Computed values

According to SCAN, orthorhombic Mg3 S1 Se2 (No. 71) (remark: doubtful: it includes the strain energy of another functional's geometry) has a ΔHf of -1.51 eV per atom.
Experiment gives unstrained BeO (P63mc) a band gap of 10.6 eV. At the DD-PBE0 level, tetragonal BeO (beryllia) (No. 136) (+2.4% biaxial strain in the (001) plane) shows a calculated energy gap of 10.31 eV.
According to PET-OMat-S (machine-learned potential), orthorhombic Ba1 Cd1 Sr2 Te4 (No. 65) has an average volume per atom of 37.2 Å3/atom.
At the r2SCAN+D3(BJ)-ATM level, triclinic Ag1 Al1 Br1 Cl3 (No. 1) (remark: doubtful) shows a harmonic mean of the directional hole effective masses of 2.441 m_e.
According to PBEsol+DMFT, orthorhombic Ag1 Rh2 Zn3 (No. 65) has a maximum dynamically screened moment of a d shell in the paramagnetic state of 0.000 μ_B, a largest instantaneous d-shell moment m_inst of 1.029 μ_B and a quasiparticle mass enhancement of 1.066.
At the r2SCAN+rVV10 level, tetragonal Ag1 Cu1 P1 S4 (No. 82) (-4.5% biaxial strain in the (001) plane, other dimensions held) shows an electronic density of states near the Fermi level (within about 0.2 eV) of 0.692 states/eV per atom, an energy relative to the unstrained structure of 26.62 meV per atom and an average in-plane stress (tensile positive) of -4.739 GPa.
According to HSE06, tetragonal Ca1 Co2 Sb1 Si1 (No. 107) (+2.4% biaxial strain in the (001) plane) has a softest optical mode frequency at q = 0 (negative if unstable) of 162.8 cm⁻¹.
At the HSE06+BSE level, trigonal In1 O8 Sc1 W2 (No. 164) shows an Eb (lowest direct exciton) of 1.048 eV, a lowest bright exciton energy of 3.879 eV and an index of refraction at 589 nm (excitons included) of 2.064.
In the lab, unstrained Cu2ZnSnSe4 (tetragonal (kesterite or stannite), I-4) shows a band gap of 0.95 eV (300 K, spectroscopic ellipsometry). At the HISS level, stannite copper zinc tin selenide (-2.4% uniaxial strain along [110]) shows a calculated smallest direct gap of 1.185 eV, an energy relative to the unstrained structure of 3.810 meV per atom and a uniaxial stress σ (positive in tension) of -2.160 GPa.
According to revTPSS, GeTiO4 (Pmmm) (on the lattice of GeSiO4) has a calculated smallest direct gap of 1.930 eV.
According to PET-OMat-S (machine-learned potential), orthorhombic Al1 Ba1 Ge1 In2 (No. 44) has a GH of 13.85 GPa, an E_VRH of 37.12 GPa, a Hill-averaged Poisson ratio of 0.340, a speed of sound (longitudinal, polycrystalline) of 3.200 km/s, a polycrystalline transverse sound velocity of 1.577 km/s and a Debye temperature derived from elastic moduli of 174.0 K.
According to HSE06, hexagonal Al1 B4 Mo1 (No. 191) (-2.4% uniaxial strain along [1-100]) has a softest optical mode frequency at q = 0 (negative if unstable) of 131.6 cm⁻¹.
At the PET-OMat-S (machine-learned potential) level, Nb2FePtSn2 (I-42d) shows an average volume per atom of 19.2 Å3/atom.
At the r2SCAN level, monoclinic LiNiO2 (lithium nickelate) (No. 14) shows a largest normal-mode wavenumber at the simulation cell's Brillouin-zone center of 591.4 cm⁻¹ and a maximum spin magnetic moment on a single atom of 0.853 μ_B.
At the PBEsol level, SrCd4 (I4/mmm) shows an electronic density of states near the Fermi level (within about 0.2 eV) of 0.509 states/eV per atom.
According to HSE06, stannite Ag2CoSnS4 (remark: not the ground state) has a net magnetic moment μ of 0.38 μB/atom.